Simulation summary

CuIrSi2Zn4 (P-6m2); PET-OMAD-S (machine-learned potential) (remark: without LO-TO splitting); highest phonon wavenumber at q = 0 (without LO–TO splitting): 400 1/cm
AgBaIrNi (R3m); HSE12+SOC; DOS within ~0.2 eV of E_F: 0.310 states/eV per atom; mean Fermi velocity ⟨v_F⟩: 5.253 10⁵ m/s
NiPt3W (Cm); DFT (PBEsol); longitudinal wave velocity of the polycrystalline aggregate: 4.836 km/s; aggregate shear-wave velocity V_S: 2.472 km/s; Debye temperature (elastic): 340.8 K
antiperovskite OSnSr3 (Pm-3m), uniaxial strain ∥ [001]: -1.6%; AM05; atomic volume: 26.6 Å^3/atom
Ge2S5Y2 (P-3m1); r²SCAN+rVV10 (remark: without LO-TO splitting); highest phonon wavenumber at q = 0 (without LO–TO splitting): 312 1/cm
AgAuCaPd (I-4m2); HSE12s; DOS within ~0.2 eV of E_F: 0.225 states/eV per atom; mean Fermi velocity ⟨v_F⟩: 10.53 10⁵ m/s
O6SeTe (R-3); DFT (r2SCAN); unit cell dimension a: 4.786 angstrom; c-axis length: 12.64 angstrom; mass per unit volume: 6.013 g/cc; average nearest-neighbor distance: 1.813 angstrom; shortest center-to-vertex distance in the O coordination polyhedron: 1.796 angstrom; distance from O to its farthest first-shell neighbor: 1.931 angstrom
Al2InMg2Rh (C2/m); DFT (PBEsol); DOS within ~0.4 eV of E_F: 0.362 states/eV per atom; shear modulus (VRH average): 47.39 GPa; Young's modulus (Voigt–Reuss–Hill average): 120.5 GPa; max. Γ phonon freq. (computed cell): 419.3 1/cm; Voigt-Reuss-Hill Poisson ratio ν_VRH: 0.272; longitudinal wave velocity of the polycrystalline aggregate: 5.532 km/s
Ti4AlSn (C2/m); PET-OMAD-S (machine-learned potential) (remark: without LO-TO splitting); highest phonon wavenumber at q = 0 (without LO–TO splitting): 299 1/cm
Au3BCa (P-6m2); r²SCAN+SOC; atomic volume: 17.7 Å^3/atom
AgF6MgNa (P312), same cell size and shape as NaMgCuF6; DFT (PBEsol) (remark: doubtful: a missing or small moment may come from starting with too little spin, or none); DOS within ~0.2 eV of E_F: 1.137 states/eV per atom
rutile-type IrO2; PET-OMAD-S (machine-learned potential); atomic volume: 10.5 Å^3/atom; vs measured: volume 10.68 Å³/atom (diffraction)
HfMgO6Sc2 (R3); hybrid DFT (HSE06) (remark: doubtful: it includes the strain energy of another functional's geometry); formation enthalpy: -3.48 eV/atom
AlCuNiPd (I-4m2); rMS-RPBEl; DOS within ~0.2 eV of E_F: 0.285 states/eV per atom; mean Fermi velocity ⟨v_F⟩: 8.019 10⁵ m/s
AlBaSr2 (P4mm); r²SCAN+SOC; DOS within ~0.2 eV of E_F: 0.777 states/eV per atom; mean Fermi velocity ⟨v_F⟩: 3.144 10⁵ m/s
CaP2Zn2 (P-3m1), uniaxial strain ∥ [11-20]: +4.5%; TASK; calculated electronic band gap: 1.09 eV
AlGaMgS2SeTe (P1), -0.8% (001) biaxial strain; r²SCAN+SOC; atomic volume: 25.4 Å^3/atom
Pb2PdPt2 (R-3m); PET-OMat-S (machine-learned potential) (remark: without LO-TO splitting); highest phonon wavenumber at q = 0 (without LO–TO splitting): 142 1/cm
BeCu2S3SeSn (P1); r²SCAN0; calculated minimum direct band gap: 2.589 eV
Al2Se5 (I4/m); r²SCAN+D3(BJ)-ATM; atomic volume: 24.4 Å^3/atom
kesterite Cu2S4SnZn, +2.4% (001) biaxial strain; hybrid DFT (HSE06); calculated minimum direct band gap: 1.347 eV; strain energy per atom: 5.638 meV per atom; mean in-plane normal stress in the tension-positive convention: 1.825 GPa
BaIn2Mg2Sc (P-3m1); hybrid DFT (HSE06); min. optical phonon freq. at Γ (imag. as negative): 63.93 1/cm
NbMo3Se2Te6 (P3m1); rVV10; bulk modulus: 41 GPa
S4Sn2Te2Zr (P3m1); rVV10; DOS within ~0.2 eV of E_F: 0.257 states/eV per atom; shear modulus (VRH average): 13.12 GPa; Young's modulus (Voigt–Reuss–Hill average): 34.79 GPa; elastic tensor component C11: 82.42 GPa; elastic tensor component C12: 31.56 GPa; elastic tensor component C13: 17.61 GPa